compound, space group, case, functional, remark, result, measured
NiAg8, I4/mmm, +1.5% (001) biaxial strain, MACE-MPA-0 (machine-learned potential), -, atomic volume 17.4 Å³ per atom, -
c-ZrO2, -, -, MACE-MPA-0 (machine-learned potential), -, atomic volume 11.4 Å³ per atom, volume = 11.34 Å³/atom (diffraction)
K2InBiCl6, R3, -, DFT-PBEsol, -, theoretical minimum vertical band gap 2.093 eV, -
Ni3CoInBi, P-6m2, -, DFT-HSE06, -, lowest Γ-point phonon frequency excluding acoustic modes (imaginary reported as negative) 41.04 cm-1, -
ordered Ta2.5Nb0.5S4, Pm, under an applied pressure of 4.5 GPa, DFT-r2SCAN, -, first-shell Ta bond distance (max.) 2.835 angstrom; relative volume change -4.182 %, -
SnSiTe3, P-31m, -1.5% (0001) biaxial strain, r2SCAN+rVV10, -, average DOS within approximately ±0.2 eV of the Fermi level 0.357 states/eV per atom; strain-induced change in total energy 3.348 meV/atom; mean in-plane normal stress in the tension-positive convention -1.198 GPa, -
GeS, Amm2, at the lattice parameters of SnS, rev-vdW-DF2, -, median of the optical transition energies 3.005 eV, -
GaZnAsS, R3m, "(0001) in-plane biaxial strain of +1.6%, no out-of-plane cell relaxation", DFT-r2SCAN, -, strain-induced change in total energy 6.027 meV/atom; mean in-plane normal stress in the tension-positive convention 2.733 GPa, -
WP2, C2/m, +1.12% shear strain between [010] and [100], TM, -, average DOS within approximately ±0.2 eV of the Fermi level 0.294 states/eV per atom, -
CuC2N3, Pnma, under an applied pressure of 4 GPa, DFT-r2SCAN, doubtful, mh* (harmonic average over directions) 2.326 m_e, -
BiCa3ClBr2, P4/mmm, -, DD-r2SCANH, -, theoretical energy gap 3.09 eV, -
wilkmanite (Ni3Se4), -, -, DFT-HSE06, -, ΔHf -0.29 eV/atom, -
Al5Co2Ru3, R-3m, -, PET-OMat-S (machine-learned potential), -, K0 186 GPa, -
Pb2AlNbO6, Fm-3m, -, optB88-vdW, -, atomic volume 12.4 Å³ per atom, -
V2C, Pnma, -, OFR2, -, average DOS within approximately ±0.4 eV of the Fermi level 0.516 states/eV per atom, -
C3F3BrN2S3, P21/m, on the lattice of C3H3BrN2S3, HSE06+D3(BJ), doubtful, mh* (harmonic average over directions) 1.864 m_e, -
Tl2TeO4, I4/mmm, -, SevenNet-0 (machine-learned potential), doubtful: it relaxed to a cell whose proportions differ from the given one's by over 8%, K0 25 GPa, -
PdNiSrGeSi, Pma2, -, MACE-MPA-0 (machine-learned potential), -, ΔHf -0.62 eV/atom, -
Al3RhHg2, R-3m, under an applied pressure of 10 GPa, r2SCAN+SOC, -, atomic volume 16.0 Å³ per atom, -
WC-type RuB, -, uniaxial strain ∥ [11-20]: -1.6%, TPSS, -, average DOS within approximately ±0.2 eV of the Fermi level 0.270 states/eV per atom; mean Fermi velocity ⟨vF⟩ 6.719 10⁵ m/s, -
Rh3Zn, Imm2, -0.75% biaxial strain in the (100) plane, DFT-r2SCAN, -, atomic volume 13.6 Å³ per atom, -
Al6Ni5, Immm, -1% (001) biaxial strain, PET-OMat-S (machine-learned potential), -, strain-induced change in total energy 2.280 meV/atom; mean in-plane normal stress in the tension-positive convention -2.941 GPa, -
SnGa2Sc2O8, C2/m, -, DFT-HSE06, -, theoretical energy gap 4.89 eV, -
ZnGeIn2O5, P3m1, -, r2SCAN+rVV10, -, ΔHf -1.40 eV/atom, -
NiPt2Cu3, P3m1, -, SevenNet-l3i5 (machine-learned potential), -, lowest Γ-point phonon frequency excluding acoustic modes (imaginary reported as negative) 40.17 cm-1, -
CoHfYGe2, I-4m2, -, PBEsol+DMFT, -, theoretical energy gap 0.00 eV, -
AuPtLa2, Pmc21, -, DFT-HSE06, -, theoretical energy gap 0.00 eV, -
SnHf4S10, C2/m, -, PET-OMAD-S+D3(BJ) (machine-learned potential), without LO-TO splitting, highest phonon wavenumber at q = 0 (without LO–TO splitting) 338 cm-1, -
Ag3Ir4, I4/mmm, -, DFT-HSE06, -, theoretical energy gap 0.00 eV, -
LuCa3NP2, Immm, -, TASK, -, theoretical minimum vertical band gap 1.625 eV, -
Au2Sn3Pb, P-4m2, -, GAM, "doubtful: the k-mesh, or the interpolation on it, may be too coarse", average DOS within approximately ±0.4 eV of the Fermi level 0.628 states/eV per atom, -
IrSi2, C2/m, -, DFT-r2SCAN, -, ΔHf -0.50 eV/atom, -